First-principles data

CsSiS3 in P-1, triclinic
functional: r2SCAN meta-GGA
formation energy: -1.0 eV per atom

SrPtF6 in Fm-3m, +3% biaxial strain in the (001) plane
functional: DSH
computed band gap: 9.2 eV

PtS2O8 in C2/m, monoclinic
functional: DD-PBE0
computed band gap: 4.5 eV

PbZnSbF in P4/nmm
functional: SevenNet-0 (machine-learned potential)
bulk modulus: 44 GPa

In5Al3P4Sb4 in R3m, rhombohedral, +0.8% isotropic strain within the (0001) plane
functional: HSE06 hybrid DFT
computed band gap: 0.2 eV

scandium bismuth ruthenium oxide ScBi3Ru2O9 in C2/m, monoclinic
functional: PBEsol+DMFT
largest lasting moment of a d shell in the paramagnet: 0.684 μB
largest instantaneous moment of a d shell: 1.411 μB
mass enhancement of the quasiparticles: 2.254

gold cadmium aluminum telluride AuCdAlTe3 in Cm, monoclinic
functional: DFT (PBEsol)
shear modulus (Hill average): 16.80 GPa
Young's modulus (Hill average): 45.32 GPa
Poisson's ratio (Hill average): 0.349
longitudinal speed of sound in a polycrystal: 3.363 km/s
transverse speed of sound in a polycrystal: 1.621 km/s
elastic Debye temperature: 172.4 K

intermetallic TaCo in Pnma, orthorhombic
functional: r2SCAN meta-GGA
density of states within about 0.2 eV of the Fermi level: 0.565 states/eV per atom

iron bromide FeBr3 in R-3, rhombohedral
functional: HISS
remark: not the ground state
net magnetic moment: 1.2 μB per atom

barium strontium rhodium oxide BaSrRh2O6 in P3m1, trigonal, +2.4% isotropic strain within the (0001) plane
functional: PET-OMat-S (machine-learned potential)
volume: 15 Å³ per atom

manganese iron germanide MnFeGe in Pmmn, orthorhombic, +1.6% isotropic strain within the (001) plane
functional: DFT (PBEsol)
density of states within about 0.2 eV of the Fermi level: 0.595 states/eV per atom
spin polarisation near the Fermi level: -43.67 %
largest spin moment on one atom: 2.775 μB
magnetocrystalline anisotropy (positive for an easy axis): -0.078 meV/atom
magnetocrystalline anisotropy per volume (positive for an easy axis): -0.969 MJ/m³
orbital moment of the most magnetic element: 0.027 μB

NOClF4 in I4cm, tetragonal, pressure: 2 GPa
functional: r2SCAN50
computed band gap: 7.7 eV

CaBAsO5 in P3121
functional: r2SCAN meta-GGA
formation energy: -2.4 eV per atom

C10H4I2N4S4 in P21/c, monoclinic
functional: HISS
computed band gap: 1.6 eV

Ge5SSe5Te4 in P3m1, trigonal
functional: vdW-DF-C09
computed band gap: 0.0 eV

ZrAlFe2Ir2Ga2 in P-4m2, tetragonal
functional: MACE-MPA-0 (machine-learned potential)
lowest optical phonon at the zone centre (negative if imaginary): 77.60 cm⁻¹

NiAu5 in C2/m
functional: PET-OMat-S (machine-learned potential)
shear modulus (Hill average): 17.28 GPa
Young's modulus (Hill average): 49.82 GPa
Poisson's ratio (Hill average): 0.441
longitudinal speed of sound in a polycrystal: 3.093 km/s
transverse speed of sound in a polycrystal: 1.002 km/s
elastic Debye temperature: 132.6 K

Li2SiS3 in Cmc21
functional: HSE06 hybrid DFT
formation energy: -1.2 eV per atom

SnSiO4 in P312, -3% biaxial strain in the (0001) plane
functional: mBJ
computed smallest direct gap: 4.281 eV

Si4Ge3Sn in Cmm2, orthorhombic
functional: TASK
onset of strong absorption (10 per μm): 2.391 eV
reflectance at 589 nm: 36.54 %
refractive index at 589 nm: 4.047
refractive index at 193 nm: 1.195
extinction coefficient at 193 nm: 2.777

lead tungsten fluoride PbWF6 in I4/m, tetragonal
functional: MACE-MPA-0 (machine-learned potential)
remark: doubtful
volume: 23 Å³ per atom

lanthanum tantalum oxide LaTaO4 in I41/a, tetragonal, pressure: 5 GPa
functional: PET-OMat-S (machine-learned potential)
volume: 14 Å³ per atom
lab value: LaTaO4 (Cmc21) at ambient pressure: volume = 13.70 Å³/atom (diffraction)

In3Al3Se2Te4 in Cm, monoclinic, +1% isotropic strain within the (001) plane
functional: HSE06+D3
longest distance from Al to its first shell of neighbours: 2.725 Å
strain normal to the (001) plane: -0.366 %

wurtzite InP, +2.25% shear deformation between [0001] and [1-100]
functional: optB86b-vdW
mean electron effective mass: 0.05 electron masses
lab value: InP (P63mc): electron mass = 0.078 m_e (nanostructure, along c, magneto-photoluminescence up to 29 T)